Compound; Space group; Case; Functional; Computed direct band gap [eV]; expt.
B3 zinc oxide; -; [001]–[110] shear strain: +3.38%; DFT-HSE06; 2.182; unstrained ZnO (zinc blende, F-43m): band gap = 3.27 eV
triclinic OsSi4P4; #1; -1.5% uniaxial deformation along [010]; HISS; 2.914; -
orthorhombic Sn3Ge2Si; #44; -; r2SCANh; 0.451; -
LiZnN; F-43m; -1% uniaxial strain along [111]; HSE06@PBE; 1.936; unstrained LiZnN (F-43m): band gap = 1.91 eV (at an unstated temperature)